DFT results

[HSE06@PBE] SnGe2Si3N8 (C2), -1% biaxial strain in the (001) plane: calculated band gap = 3.78 eV
[PBEsol] NbTa3N4 (Pmm2): volume = 10.5 Å³/atom
[PBE+D3(BJ)] Mo4S5Se3 (P3m1), +2.4% biaxial strain in (0001), no Poisson relaxation (remark: doubtful: the gap is so narrow that the bands may be inverted): hole mass (harmonic mean over directions) = 0.802 m_e
[rSCAN] Sn2In2O7 (C2/m), P = 6 GPa: mean electron effective mass = 0.24 m_e
[PBE] Ga2Zn3O6 (R3m), [11-20]–[1-100] shear strain: +1.5%: hole mass (harmonic mean over directions) = 0.963 m_e, energy relative to the unstrained cell = 0.320 meV/atom, shear stress = 0.586 GPa
[PBE] Sn3HfTe8 (R-3m): volume = 33.6 Å³/atom
[PBE+D2] MnCdSSe (P3m1), moments aligned ferromagnetically: calculated band gap = 0.15 eV
[HSE06@PBE] SnGe2SiO8 (P2/m), -0.5% (001) biaxial strain: calculated band gap = 3.67 eV
[rigid-ion Morse (force field)] hexagonal delafossite CuScO2, -1.2% (10-10) biaxial strain (remark: without LO-TO splitting): highest zone-center phonon frequency = 920 cm-1
[PBE] AlInS3 (R-3c): hole mass (harmonic mean over directions) = 0.288 m_e
[LDA] TiZr2HfS8 (R3m): density of states within about 0.4 eV of the Fermi level = 0.322 states/eV per atom
[r²SCAN] HfGe2Si3N8 (C2), -1% (001) biaxial strain: energy relative to the unstrained cell = 3.077 meV/atom, mean in-plane stress, positive in tension = -4.244 GPa
[PBEsol+D3] GaInSb2 (P3m1) (remark: doubtful): elastic constant C44 = 19.66 GPa, Poisson's ratio (Hill average) = 0.295, Vickers hardness (empirical estimate) = 3.549 GPa, longitudinal speed of sound in a polycrystal = 3.783 km/s, transverse speed of sound in a polycrystal = 2.040 km/s, elastic Debye temperature = 214.8 K
[PBEsol] GeTiO4 (F-43m) (remark: without LO-TO splitting): highest zone-center phonon frequency = 1018 cm-1
[PET-OMat-S+D3(BJ) (machine-learned potential)] CdZnS2 (P-4m2): formation energy = -0.76 eV/atom
[PBEsol] Co3RhFe4 (P4/mmm), -3.6% biaxial strain in (001), no Poisson relaxation: calculated band gap = 0.00 eV
[PBE+D3] selenium (P3121): volume = 25.7 Å³/atom; vs experiment: volume 26.10 Å³/atom (diffraction)
[PBE] AlScIn2N4 (Pm): calculated smallest direct gap = 1.058 eV
[PET-MAD-S 1.6 (machine-learned potential)] hexagonal molybdenum phosphide, ε_[11-20] = +0.8%, uniaxial: volume = 14.5 Å³/atom; vs experiment: unstrained MoP (P-6m2): volume 14.35 Å³/atom (diffraction)
[MS2] GaMnSe2I (P2/m) (remark: not the ground state): volume = 27.0 Å³/atom
[PBEsol] ZnSiS3 (Cc), ε_[001] = +1.5%, uniaxial: longest distance from S to its first shell of neighbours = 2.429 Å, mean transverse strain = -0.455 %
[r²SCAN] AuMn (Pm-3m), constrained to the MnHg lattice: density of states within about 0.4 eV of the Fermi level = 0.427 states/eV per atom, largest spin moment on one atom = 4.302 μB; vs experiment: unstrained AuMn (CsCl type, tetragonally distorted at room temperature, P4/mmm): ordered moment 4.6 μB (for Mn, extrapolated to 0 K)
[GFN1-xTB (tight binding)] SiGe (P3m1): volume = 23.1 Å³/atom
[PET-OMAD-S (machine-learned potential)] nickel diarsenide (Pa-3), constrained to the PtAs2 lattice: shear modulus (Hill average) = 38.27 GPa, Young's modulus (Hill average) = 96.19 GPa, elastic constant C11 = 132.0 GPa, elastic constant C12 = 32.79 GPa, elastic constant C44 = 32.15 GPa, Poisson's ratio (Hill average) = 0.257